r2SCAN predicts that tetragonal InTiSrSi₂ (P4/nmm, #129) has a mean atomic volume of 22.1 Å³/atom.

r2SCAN gives tetragonal cesium monosilicide (CsSi) (I4₁/acd, #142) a mean atomic volume of 37.8 Å³/atom. In the lab, CsSi (P-43n) shows a volume of 38.53 Å³/atom (293 K, diffraction).

r2SCAN gives monoclinic MoLi₂Te₃ (Pc, #7) a magnetic moment per atom of 0.00 Bohr magnetons per atom.

r2SCAN predicts that monoclinic Zr₄C₃ (C2/m, #12) has a density ρ of 6.34 g cm⁻³, a ΔE vs. competing phases of 12 meV atom⁻¹, a cohesive energy of the solid of 7.44 eV atom⁻¹ and a Fermi-level density of states of 0.33 per eV per atom.

r2SCAN gives Sr5P2O2 (Ima2) a magnetic moment per atom of 0.00 Bohr magnetons per atom.

r2SCAN predicts that rhombohedral MoAl₆O₁₂(112̄3) (R3̄, #148) has a surface energy σ of 1.77 J/m2.

r²SCAN+rVV10 predicts that K16LiV8Mn7H48 (Fm-3m) has a largest atom-resolved magnetic moment of 3.68 μB, a net magnetization of 0.56 T, a spin polarization ratio at the Fermi energy (absolute value) of 100 % and an energy by which FM order is favored over the best competing order of -33 meV per magnetic atom.

r²SCAN+U predicts that La11V12O36 (P1) has a density ρ of 6.31 g cm⁻³ and a ΔE vs. competing phases of 12 meV atom⁻¹.

r2SCAN predicts that FeCo2Pd3 (Cmmm) has a shear modulus μ of 75 GPa and a modulus of elasticity in tension of 198 GPa.

r2SCAN gives monoclinic LaBaO₂ (C2/m, #12) a magnetic moment per atom of 0.00 Bohr magnetons per atom.

r2SCAN gives MnIn2AlO6 (P-6m2) a density ρ of 6.04 g cm⁻³, a ΔE vs. competing phases of 27 meV atom⁻¹ and a cohesive energy of the solid of 5.11 eV atom⁻¹.

r2SCAN predicts that trigonal Zn₄CO (P3̄m1, #164) has a computed band-gap energy of 0.00 eV.

r2SCAN predicts that orthorhombic rubidium auride oxide (Rb₃AuO) (Pnma, #62) has a mean atomic volume of 32.3 Å³/atom. Experiment gives Rb3AuO (Pm-3m) a volume of 33.29 Å³/atom (diffraction).

DD-r²SCANH gives triclinic calcium carbide (CaC₂) (P1̄, #2) an Eg^dir − Eg (DD-r2SCANH) of 0.40 eV.

r2SCAN gives monoclinic RuLi₃O₄ (P2/c, #13) a bulk modulus B of 100 GPa.

AFQMC on cohesion (against r²SCAN+rVV10) gives tetragonal Ga₂TeSe₂ (I4₁md, #109) an AFQMC correction to E_coh of -0.08 eV atom⁻¹.

r2SCAN predicts that tetragonal B₂O₂S (I4₁, #80) has a mean atomic volume of 18.1 Å³/atom.

r2SCAN gives rhombohedral PdRh₂Nb(022̄1) (R3̄m, #166) a work function of 4.65 eV.

r²SCAN+DMFT at 600 K with U = 7 eV, paramagnetic predicts that monoclinic titanium(III) oxide (Ti₂O₃) (C2/c, #15) (u: 7.0, double counting: following, bands: r2scan, kelvin: 600) has a band gap of the paramagnetic state from DMFT of 0.0 eV, a max. long-lived local moment mz (DMFT, PM phase) of 0.32 μB and a highest DMFT-calculated instantaneous local moment along the quantization axis of 1.31 μB. In the lab, Ti2O3 (corundum, R-3c) shows a band gap of 0.1 eV (approximate, low-temperature insulating phase).

r2SCAN predicts that TaNb4Fe4P4 (I4/m) has a bulk modulus B of 206 GPa.

r²SCAN+U+rVV10 predicts that monoclinic Sn₂NiO₅ (Pm, #6) has a magnetic moment per atom of 0.00 Bohr magnetons per atom.

r2SCAN gives orthorhombic AlFe₂Y₂ (Immm, #71) a density ρ of 5.24 g cm⁻³, a ΔE vs. competing phases of 109 meV atom⁻¹, a cohesive energy of the solid of 4.33 eV atom⁻¹ and a Fermi-level density of states of 0.68 per eV per atom.

r²SCAN+rVV10 predicts that triclinic In₃AsS₆ (P1̄, #2) has a density ρ of 4.60 g cm⁻³, a ΔE vs. competing phases of 21 meV atom⁻¹ and a cohesive energy of the solid of 3.55 eV atom⁻¹.

r²SCAN+rVV10 predicts that monoclinic RuY₂O₇ (Cm, #8) has an E_f of -2.34 eV atom⁻¹.